Simulation summary

| formula | space group | theory | result | experimental value |
|---|---|---|---|---|
| Cr₂P | #189 | DFT (r2SCAN) | V/N 13.2 Å^3/atom | Cr2P (Imm2): volume 12.10 Å³/atom (diffraction) |
| MnGa₂Cl₈ | #12 | r2SCAN+U+rVV10 | formation energy -1.39 eV/atom | - |
| SrCd₂TeO₆ | #4 | r2SCAN+rVV10 | formation energy -1.79 eV/atom | - |
| Sc₆Rh₈Pt₈Si₇ | #225 | DFT (r2SCAN) | V/N 15.1 Å^3/atom | - |
| UW₂C₂ | #164 | DFT (r2SCAN) | formation energy -0.20 eV/atom | - |
| Tl₂AgVS₄ | #70 | r2SCAN+rVV10 | density 5.75 g/cm3; E_hull (compound itself excluded from the hull) -16 meV atom⁻¹; E_coh per atom 3.79 eV/atom | - |
| Ba4CrSe5 | Pmmn | a learned potential, which relaxed it where DFT didn't | volume from machine-learning force field relaxation without DFT refinement 32.25 Å^3/atom; MLIP formation energy of the MLIP-relaxed structure -2.005 eV/atom; energy above the convex hull after relaxation with a machine-learned potential alone 32 meV atom⁻¹ | - |
| CoRh | #51 | DFT (PBEsol) | magnetic moment 0.00 μ_B/atom | - |